{"compound": "ZnNi4Zr", "space_group": "F-43m, no. 216", "system": "+0.8% biaxial strain in the (110) plane", "method": "PET-OMat-S (machine-learned potential)", "volume [Å³/atom]": 13.0}
{"compound": "MoFeCa2O6 double perovskite", "system": "+3% biaxial strain in the (010) plane", "method": "PET-MAD-S 1.6 (machine-learned potential)", "volume [Å³/atom]": 11.2, "observed": "unstrained MoFeCa2O6 (P21/c): volume = 11.52 Å³/atom (diffraction)"}